r²SCAN+SOC predicts that ordered PtGe0.5Si0.5 [#31] (+2% biaxial strain parallel to (010)) has a DOS(EF) of 0.228 states/eV per atom. PBEsol predicts that sodium germanate [#36] (+0.75% biaxial strain parallel to (001)) has a lattice constant a of 10.97 Å, a unit-cell parameter b of 6.315 Å, a c-axis lattice parameter of 4.886 Å, a ρ_calc of 3.268 g/cc, an avg. NN distance rNN of 1.943 Å and a shortest O–neighbor distance in the first coordination shell of 1.732 Å. Measurements on Na2GeO3 (Cmc21) find a = 10.85, b = 6.21, c = 4.91 Å (diffraction, on the paper's own axes). Measurements on unstrained Na2GeO3 (orthorhombic, Cmc21) find a density of 3.31 g/cm³. LDA gives MgCoO2 [#156] an atomic volume of 11.3 Å3/atom. PET-OMat-S (machine-learned potential) predicts that CsSrGa4H4 [#10] has a lowest optical phonon frequency at Γ (imaginary shown as negative) of 43.52 cm⁻¹. LDA gives MoReTe4 [P-6m2] an E_f of -0.06 eV/atom. MACE-MPA-0 (machine-learned potential) predicts that a two-dimensional crystal of calcium chloride (+1.2% equibiaxial in-plane strain) has an E(ε) − E(0) of 1.281 meV atom⁻¹ and a mean in-plane 2D stress (positive = tensile) of 0.333 N/m. PBEsol predicts that Na2NCl [#187] has an atomic volume of 18.7 Å3/atom. LDA gives In2Ga3AlN6 [#8] (+3% biaxial strain parallel to (001)) a direction-averaged hole mass mh (harmonic mean) of 0.683 m0. EAM (force field) gives ruthenium (-1.5% biaxial strain parallel to (10-10)) an atomic volume of 13.4 Å3/atom. Experimentally, unstrained Ru (P63/mmc) has a volume of 13.55 Å³/atom (diffraction). PBEsol+D3 gives ordered Mg0.5Cd0.5S [#160] a calculated band gap of 2.03 eV. GFN1-xTB (tight binding) gives HfSi5C6 [#156] (remark: without LO-TO splitting) a highest Γ-point phonon frequency of 852 cm⁻¹. HSE06@PBE predicts that ordered CdSe0.25S0.75 [#215] has a calculated lowest direct band-gap energy E_dir of 1.763 eV. Stillinger-Weber (force field) predicts that HgZnSSe [R3m] (+1% biaxial strain in the (0001) plane) has a lowest optical phonon frequency at Γ (imaginary shown as negative) of 74.93 cm⁻¹. PBEsol gives MoW2S9 [#65] (at a pressure of 3 GPa) a density of electronic states g(E) within roughly 0.4 eV on either side of the Fermi level of 0.586 states/eV per atom. r2SCAN gives ordered Al0.5Ga0.5As [#216] (remark: doubtful: it includes the strain energy of another functional's geometry) an energy relative to the P-4m2 ordering of -0.899 meV atom⁻¹. r2SCAN predicts that ZrNiSi2 [#26] (+1.5% biaxial strain parallel to (100)) has an atomic volume of 15.2 Å3/atom. r2SCAN gives Li2WO3 [#15] a density of electronic states g(E) within roughly 0.4 eV on either side of the Fermi level of 0.174 states/eV per atom. PBE+D3(BJ) gives V2WMoS8 [#25] (-3% biaxial strain parallel to (010)) a longest Mo–neighbour distance in the first coordination sphere of 2.369 Å and a relative change in the (010) interplanar spacing of 0.816 %. PBE predicts that NbMoV2S8 [Pmmm] has a density of electronic states g(E) within roughly 0.4 eV on either side of the Fermi level of 0.713 states/eV per atom and an electron spin polarization in an energy window around EF of 12.99 %. MACE-MPA-0 (machine-learned potential) predicts that IrCoSi2 [Pmn21] (remark: doubtful: it relaxed to a cell whose proportions differ from the given one's by over 8%) has an atomic volume of 13.2 Å3/atom. PBE predicts that CsRb [P4/mmm] (-2.4% biaxial strain in the (001) plane) has a ρ_calc of 1.749 g/cc. PBE+U gives Co2ZrO5 [#63] a magnetic moment per atom of 0.00 μB per atom. PBEsol predicts that K3BiO3 [P213] (-0.75% biaxial strain in the (111) plane) has an E(ε) − E(0) of 0.346 meV atom⁻¹ and an average in-plane stress (tensile positive) of -0.277 GPa. r²SCAN+rVV10 gives Ru3Al2 [#187] an atomic volume of 15.3 Å3/atom. MACE-MPA-0 (machine-learned potential) gives GeSc2SeTe3 [#44] (uniaxially strained by +0.75% along [001]) an E(ε) − E(0) of 0.212 meV atom⁻¹ and a uniaxial stress σ (positive in tension) of 0.345 GPa. LDA gives BiSbTe3 [#160] an E_f of -0.17 eV/atom. AM05 predicts that Al3P2As [#44] (uniaxially strained by -1% along [001]) has an atomic volume of 21.3 Å3/atom. PBE+D3(BJ) gives Sn3ZnO4 [#99] a direction-averaged hole mass mh (harmonic mean) of 0.945 m0. LDA predicts that rhodium has a density of electronic states g(E) within roughly 0.2 eV on either side of the Fermi level of 1.391 states/eV per atom and an avg. Fermi velocity vF of 5.838 10⁵ m/s. PBE gives GaAlO3 [#148] (at a pressure of 12 GPa) a lattice constant a of 4.858 Å, a c-axis lattice parameter of 13.15 Å, a ρ_calc of 5.362 g/cc, an avg. NN distance rNN of 1.868 Å, a shortest Ga–neighbor distance in the first coordination shell of 1.906 Å and a longest Ga–neighbour distance in the first coordination sphere of 2.090 Å. PBEsol predicts that BiTiO3 [#167] has a ρ_calc of 8.511 g/cc, an avg. NN distance rNN of 2.086 Å, a lattice constant a of 5.701 Å, a c-axis lattice parameter of 12.68 Å and an average distance from the Ti site to its 6 nearest neighbors of 2.007 Å. PBE predicts that ordered Sn0.5Ge0.5 [#69] (+1.5% biaxial strain parallel to (001)) has a density of electronic states g(E) within roughly 0.2 eV on either side of the Fermi level of 0.417 states/eV per atom, an avg. Fermi velocity vF of 8.617 10⁵ m/s, an E(ε) − E(0) of 3.734 meV atom⁻¹ and an average in-plane stress (tensile positive) of 1.680 GPa.